DFT results

Task: estimate the r2SCAN+SOC result for the (100) surface of Rh3In (I4/mmm) (3.9 Å film).
Answer: mean density of states in a window of roughly ±0.2 eV centred on E_F 1.387 states/eV per atom

Q: What does HSE12 give for PtPdIn (#12)?
A: The mean density of states in a window of roughly ±0.4 eV centred on E_F is 0.234 states/eV per atom.

Q: What does r2SCAN meta-GGA give for a 2D sheet of ScPS4?
A: The conduction band minimum below the vacuum level is 4.53 eV.

Q: What does r2SCAN meta-GGA give for cubic Laves phase ScCo2?
A: The a-axis lattice constant is 6.891 Å.
Measurements on it find a = 6.89 Å (diffraction).